{"compound": "Cu1 Ir1 Sr1 Zn1", "space_group": "No. 160", "method": "PET-MAD-S 1.6 (machine-learned potential)", "C44 [GPa]": 14.29, "Poisson's ratio (Hill)": 0.312, "longitudinal wave velocity of the polycrystalline aggregate [km/s]": 3.766, "polycrystalline transverse sound velocity [km/s]": 1.969, "elastic-constant Debye temperature TD [K]": 237.2}
{"compound": "Ge1 Rh2 Si1 Zn4", "space_group": "No. 187", "method": "PBEsol", "lowest zone-centre optic mode frequency (negative when imaginary) [cm⁻¹]": 75.81, "ab-plane electron-phonon resistivity at 300 K [μΩ·cm]": 13.23, "phonon-limited electrical resistivity ρc at 300 K [μΩ·cm]": 98.61, "λ": 0.457, "300 K electron mean free path [nm]": 8.922}
{"compound": "ordered Ge₀.₅Si₀.₅O₂", "space_group": "No. 17", "method": "HSE06", "atomic volume [Å³/atom]": 15.8}
{"compound": "gallium nitride", "system": "shear strain of +4.5% between the [11̄00] and [112̄0] directions", "observed": "unstrained GaN (P63mc): highest zone-centre phonon = 692 cm⁻¹ (300 K, inelastic x-ray scattering)", "method": "r2SCAN", "remark": "without LO-TO splitting", "ω_max(Γ) [cm⁻¹]": 696}
{"compound": "K4CdAs2", "space_group": "R-3m", "system": "at 4 GPa", "method": "LAK", "harmonic average of the effective mass of holes over crystal directions [m_e]": 2.193}
{"compound": "chalcopyrite zinc tin arsenide", "system": "(001) plane strained biaxially by -1%", "method": "PBEsol", "remark": "without LO-TO splitting", "ω_max(Γ) [cm⁻¹]": 244}
{"compound": "Cd1 Cu2 Se1 Si1 Te3", "space_group": "No. 8", "system": "uniaxial strain ε = -2% along [100]", "method": "r²SCAN+SOC", "atomic volume [Å³/atom]": 26.3}
{"compound": "MoPt3", "space_group": "P4/mmm", "method": "r2SCAN", "remark": "without LO-TO splitting", "ω_max(Γ) [cm⁻¹]": 236}
{"compound": "C3 In2 N6", "space_group": "No. 12", "system": "uniaxial strain ε = -1.5% along [100]", "method": "r²SCAN+D4", "E_strained − E_unstrained [meV per atom]": 0.599, "uniaxial stress (tension positive) [GPa]": -1.122}
{"compound": "ScPtAgIn", "space_group": "F-43m", "method": "BEEF-vdW", "formation energy [eV atom⁻¹]": -0.60}
{"compound": "cobalt phosphoselenide", "space_group": "No. 31", "method": "vdW-DF-cx", "formation energy [eV atom⁻¹]": -0.46}
{"compound": "I3 In2 Na1", "space_group": "No. 71", "method": "LDA", "harmonic average of the effective mass of holes over crystal directions [m_e]": 0.378, "Voigt–Reuss–Hill shear modulus [GPa]": 6.21, "E_VRH [GPa]": 16.95, "Poisson's ratio (Hill)": 0.366, "longitudinal wave velocity of the polycrystalline aggregate [km/s]": 2.435}
{"compound": "ordered PdGe₀.₅Si₀.₅", "space_group": "No. 225", "method": "LDA", "density of states N(E) averaged over approximately EF ± 0.2 eV [states/eV per atom]": 0.389, "mean Fermi velocity ⟨vF⟩ [10⁵ m/s]": 8.449}
{"compound": "PbSi5", "space_group": "C2/m", "system": "+2.4% biaxial strain in the (001) plane, other dimensions held", "method": "PBEsol", "E_strained − E_unstrained [meV per atom]": 14.31, "average in-plane normal stress (+ tensile, − compressive) [GPa]": 3.998}
{"compound": "At3 Cs2 K1", "space_group": "No. 164", "method": "r²SCAN+SOC", "formation energy [eV atom⁻¹]": -1.46}
{"compound": "2H-WSe2", "space_group": "P63/mmc", "system": "-1% uniaxial strain along [0001]", "observed": "unstrained WSe2 (P63/mmc): thermal conductivity = 2 W/(m K) (along c, bulk), thermal conductivity = 40 W/(m K) (in the basal plane, 295 K, time-domain thermoreflectance)", "method": "r²SCAN+D3(BJ)", "lowest zone-centre optic mode frequency (negative when imaginary) [cm⁻¹]": 24.45, "mean phonon thermal conductivity κph at a temperature of 300 K [W/m·K]": 39.46, "phonon thermal conductivity κph in the plane normal to c at 300 K [W/m·K]": 57.46, "phonon thermal conductivity along the c-axis at 300 K [W/m·K]": 3.469, "directionally averaged lattice thermal conductivity at 300 K without isotope scattering [W/m·K]": 42.63}
{"compound": "Co1 Cu2 O2 S2 Sr2", "space_group": "No. 139", "observed": "ordered moment = 3.81 μB (for Co, powder neutron diffraction)", "method": "PBEsol+SOC", "density of states N(E) averaged over approximately EF ± 0.2 eV [states/eV per atom]": 0.387, "maximum site-projected spin moment [μB]": 1.608, "maximum absolute site-resolved orbital moment m_orb [μB]": 0.077}
{"compound": "Pb2 S3 Zn1", "space_group": "No. 12", "method": "AM05", "atomic volume [Å³/atom]": 23.0}
{"compound": "SrCaIr2Si2", "space_group": "P4mm", "method": "r2SCAN", "ρλ along the c-axis [10⁻¹⁶ Ω m²]": 13.88}
{"compound": "Rh1 Ta3", "space_group": "No. 225", "method": "MS0", "density of states N(E) averaged over approximately EF ± 0.2 eV [states/eV per atom]": 0.438, "mean Fermi velocity ⟨vF⟩ [10⁵ m/s]": 3.852}
{"compound": "Ag2 Pt1 Zn3", "space_group": "No. 123", "method": "PBEsol", "density of states N(E) averaged over approximately EF ± 0.2 eV [states/eV per atom]": 0.244}
{"compound": "Br1 Cl5 K3 Lu1", "space_group": "No. 1", "method": "HSE06", "remark": "without LO-TO splitting", "ω_max(Γ) [cm⁻¹]": 261}
{"compound": "ordered HfSe₀.₇₅S₁.₂₅", "space_group": "No. 156", "method": "HSE06+D3(BJ)", "computed VBM–CBM gap [eV]": 1.30}
{"compound": "Sn1 Ti3", "space_group": "No. 123", "method": "HSE06", "density of states N(E) averaged over approximately EF ± 0.2 eV [states/eV per atom]": 0.838, "mean Fermi velocity ⟨vF⟩ [10⁵ m/s]": 2.222}